DFT results

Zr2Fe [I4/mcm] by PBEsol -> unit-cell parameter a 6.175 Å, c lattice constant 5.651 Å, density 7.345 g cm⁻³, mean nearest-neighbour (NN) spacing 2.673 Å [experimental value: a = 6.385, c = 5.596 Å (diffraction)]
geikielite (MgTiO3) [R-3] by PBEsol -> K0 175 GPa [experimental value: bulk modulus 161 GPa (single crystal, high-pressure single-crystal X-ray diffraction)]
NaCl-type NaBr, -1% isotropic strain within the (110) plane by PBEsol -> wavenumber of the lowest-lying optical phonon at the Brillouin zone centre (negative if imaginary) 136.2 cm^-1
half-Heusler TiNiGe [F-43m] by PBEsol -> electron band mass 0.88 m₀